| Compound | Space group | System | measured | Theory | Cell volume per atom [Å³ per atom] |
|---|---|---|---|---|---|
| BiInK2 | No. 76 | - | - | r2SCAN | 41.4 |
| ordered HgSe0.25S0.75 | No. 6 | - | - | r2SCAN+rVV10 | 25.1 |
| YbScAs2 | R-3m | - | - | r2SCAN | 22.3 |
| skutterudite Co2Ge3Te3 | - | - | - | r2SCAN | 20.7 |
| NbTlO4 | No. 109 | - | - | r2SCAN+rVV10 | 12.9 |
| MnCoIr2 | P4/mmm | - | - | r2SCAN | 13.3 |
| MnAgF3 | No. 31 | - | - | r2SCAN+U | 14.1 |
| CrSbS | No. 198 | - | - | r2SCAN+rVV10 | 19.8 |
| SnFeMn3Sb | No. 25 | - | - | r2SCAN | 17.8 |
| PdTl2F6 | No. 164 | - | - | r2SCAN | 15.9 |
| MoNiRbCl6 | No. 17 | - | - | r2SCAN+U+rVV10 | 27.7 |
| InRa2O3Cl | No. 129 | - | - | r2SCAN | 20.5 |
| Mg2EuSi2 | No. 123 | - | - | r2SCAN | 21.5 |
| SnEu3 | No. 221 | - | - | r2SCAN | 32.0 |
| Ga2Pd3Zr3Sb | No. 156 | - | - | r2SCAN | 20.2 |
| FeAg2Cl4 | No. 121 | - | - | r2SCAN+U+rVV10 | 25.3 |
| TlFe2F7 | P4/mbm | - | - | r2SCAN+U | 14.7 |
| FeMnKF7 | No. 15 | - | - | r2SCAN+U | 14.9 |
| Pd2LaP2 | No. 139 | - | - | PBEsol | 17.1 |
| PdCl2 | No. 12 | - | PdCl2 (Pnnm): volume = 23.33 Å³/atom (diffraction) | r2SCAN+rVV10 | 22.9 |
| Cs4Ni3In5 | P-3m1 | no spin | - | r2SCAN | 47.1 |
| RbNbO3 | P63/mmc | - | RbNbO3 (P-1): volume = 17.24 Å³/atom (diffraction) | r2SCAN | 14.9 |
| Ni4Sc3Ge4 | No. 71 | - | - | r2SCAN | 14.9 |
| SnHg2Se4 | No. 82 | - | volume = 27.55 Å³/atom (diffraction) | r2SCAN | 29.0 |
| CuLi5Se3 | No. 156 | - | - | r2SCANh | 17.2 |
| Ba4CoTaO8 | Cmmm | - | - | r2SCAN+U | 15.8 |
| In2CaS4 | No. 74 | - | In2CaS4 (Fd-3m): volume = 22.33 Å³/atom (diffraction) | r2SCAN | 24.2 |
| GaPt2Sc | No. 62 | - | - | r2SCAN | 16.8 |
| MnLiP | No. 131 | - | - | r2SCAN+rVV10 | 15.7 |
| NiPd2Zn | P4/mmm | - | - | r2SCAN | 13.4 |
| NaH | No. 216 | - | NaH (Fm-3m): volume = 14.53 Å³/atom (diffraction) | r2SCAN | 17.5 |
| AuO4I | No. 9 | - | - | PBE | 20.7 |